Calculations on Li2TaNbO6 [R3] with SevenNet-0+D3(BJ) (machine-learned potential) yield a volume per atom of 11 Å^3/atom.
Calculations on Mn2AlB2 MAB phase [Cmmm] with r2SCAN yield a volume per atom of 9 Å^3/atom. Experiment gives it a volume of 9.35 Å³/atom (diffraction).
Calculations on a (001)-oriented surface of B1 CNb (4.5 Å film) with PBE yield a near-Fermi-level density of states (DOS, window half-width ≈ 0.2 eV) of 0.376 states/eV per atom.
With HSE06, we obtain for GeO₈PbSiSn [Pmmm] (remark: doubtful: it includes the strain energy of another functional's geometry) an alloy formation enthalpy from the Pmmm parent compounds Sn₂GeSiO₈ and Pb₂GeSiO₈ of -7.618 meV/atom.
With HSE06+D3(BJ)-ATM, we obtain for MoSn₂ [P6₂22] a calculated largest gap near EF of 0.748 eV and a calculated electronic gap between occupied and empty levels of 0.748 eV.
With PBEsol+D3(BJ), we obtain for a (11-20) film of LaCuO2 (about 8 Å thick) a calculated E_gap of 2.1 eV.
With PBE, we obtain for a neutral Ta-on-Ru antisite defect (Ta_Ru) in Ru₂TaTi [P4/mmm] (32-atom cell) an average displacement of first-nearest-neighbor atoms away from the defect site of 0.018 angstrom and a maximum change in position of a host atom of 0.045 angstrom.
Calculations on Ge₂S₅Sc₂ [P-3m1] with HSE06 yield a calculated minimum direct band gap of 1.367 eV.
With optB88-vdW, we obtain for a freestanding sheet of Se₂Ta [P6₃/mmc] (1 layer) a workfunction of 5.6 eV. In the lab, Se2Ta (P63/mmc) shows a work function of 5.5 eV (film, 4 layers, in-situ ultraviolet photoemission).
With PBEsol, we obtain for a (001) film of CoFe (about 8 Å thick ({110} on the underlying cubic axes), with Ru for the outermost Fe) a near-Fermi-level density of states (DOS, window half-width ≈ 0.2 eV) of 1.712 states/eV per atom, a degree of spin polarisation around EF of -33.45 % and a largest local spin magnetic moment μ_spin of 1.674 Bohr magnetons.
With LDA, we obtain for a (11-20)-oriented surface of MoNW [R3m] (4.3 Å film) a workfunction of 4.5 eV.
With PBE, we obtain for ordered Ge₀.₇Sn₀.₃ [Imm2] a calculated E_gap of 0.0 eV.